BaMoPO6 (P312, trigonal) by PBEsol (remark: not the ground state) → bulk modulus 115 GPa
In2Ga2As3Sb (P3m1), at 1.5 GPa by SevenNet-0 (machine-learned potential) → lowest optical phonon at the zone centre (negative if imaginary) 27.50 cm⁻¹
A15 Mo3Ga by LDA → volume 15 Å³ per atom [experiment: volume = 15.05 Å³/atom (35 K, diffraction)]
Ba2PbSrO4 (P4/mmm, tetragonal) by WC → elastic Debye temperature 311.1 K, hole mass (harmonic mean over directions) 0.211 m_e
Mg3Ta2NbPt6 (Cmmm) by HSE06 → volume 16 Å³ per atom
CsRbBr4 (C2/m, monoclinic) by SG4 (remark: doubtful) → hole mass (harmonic mean over directions) 0.964 m_e
CsRbLi2I4 (Imm2, orthorhombic), biaxial ε_∥ = -1%, (100) plane by r²SCAN → lattice constant a 4.750 Å, lattice constant b 8.200 Å, lattice constant c 16.91 Å, density 3.732 g/cm³, mean distance to the nearest neighbour 3.009 Å, shortest distance from Cs to its first shell of neighbours 3.791 Å
L12 VPd3, uniaxial strain ε = +0.75% along [111] by r²SCAN (remark: not the ground state) → volume 15 Å³ per atom [experiment: unstrained VPd3 (I4/mmm): volume = 14.34 Å³/atom (diffraction)]
CaGa2Sb2O7 (R32) by PBEsol (remark: without LO-TO splitting) → top optical phonon 849 cm⁻¹
Rh5Cd (P4/mmm, tetragonal), uniaxial strain ε = +2.4% along [110] by HSE06 → density of states within about 0.2 eV of the Fermi level 0.861 states/eV per atom, energy relative to the unstrained cell 6.111 meV/atom, uniaxial stress, positive in tension 5.763 GPa
Cd2MnTe3 (P63mc, hexagonal) by MACE-MPA-0 (machine-learned potential) (remark: not the ground state; without LO-TO splitting) → top optical phonon 173 cm⁻¹
K6OTe2 (Fm-3m, cubic) by MACE-MPA-0 (machine-learned potential) (remark: without LO-TO splitting) → top optical phonon 314 cm⁻¹
CsScTe2 (P63/mmc) by r²SCAN → energy of formation -1.5 eV per atom
MgHg2ZnTeS3 (Cm) by PET-OMat-S (machine-learned potential) → volume 26 Å³ per atom
NbVAu2 (P4/mmm) by r²SCAN → volume 16 Å³ per atom
Mo2ZrCN2 (P3m1) by PBEsol → volume 11 Å³ per atom
MgHgZn3Te5 (R3m) by HSEsol → calculated band gap 1.2 eV
L10 FePt (P4/mmm) by PBEsol → density of states within about 0.2 eV of the Fermi level 0.634 states/eV per atom, mean Fermi velocity 5.078 10⁵ m/s, spin polarisation near the Fermi level -34.97 %, largest spin moment on one atom 2.882 μB [experiment: ordered moment = 2.8 μB (for Fe, by neutron diffraction, on a bulk sample)]
Ta2WRu2 (I4mm, tetragonal) by PBEsol → volume 16 Å³ per atom
GaB2P3 (P3m1, trigonal) by HSE06 → transverse speed of sound in a polycrystal 5.473 km/s, elastic Debye temperature 739.9 K
RbIrTe2 (P63/mmc), on the lattice of CsIrTe2 by HSE06 → calculated smallest direct gap 1.545 eV
Sc2ZnIn (P4/mmm, tetragonal) by r2SCAN+SOC → calculated band gap 0.0 eV
WC-type zirconium monotelluride, biaxial ε_∥ = +1.6%, (10-10) plane by PET-OMat-S (machine-learned potential) → lowest optical phonon at the zone centre (negative if imaginary) 195.1 cm⁻¹
Au3AgZn4 (R-3m), at 10 GPa by r²SCAN → volume 15 Å³ per atom
Sc2MoZn5 (I4mm) by r²SCAN → energy of formation -0.2 eV per atom
HgCd3STe3 (Amm2) by Stillinger-Weber (force field) → bulk modulus 47 GPa
Mg3ZnO4 (C2/m, monoclinic), biaxial ε_∥ = +0.75%, (100) plane by PBEsol → energy relative to the unstrained cell 1.097 meV/atom, mean in-plane stress, positive in tension 2.771 GPa
Cu2ScAlSe4 (I-42m, tetragonal), biaxial ε_∥ = +1.5%, (001) plane by r²SCAN → lowest optical phonon at the zone centre (negative if imaginary) 57.39 cm⁻¹, mean electronic relative permittivity 7.555, long-wavelength refractive index (mean over directions) 2.749
BeCuGaTe3 (Cm, monoclinic) by SevenNet-0+D3(BJ) (machine-learned potential) → volume 25 Å³ per atom
BaNi3Ga2 (P6/mmm) by MACE-MPA-0 (machine-learned potential) → bulk modulus 73 GPa
YCoAl5 (P4/mmm, tetragonal) by HSE12s+SOC → density of states within about 0.2 eV of the Fermi level 0.230 states/eV per atom
ZrPdSi (P-6m2, hexagonal) by PET-OMAD-S (machine-learned potential) → volume 16 Å³ per atom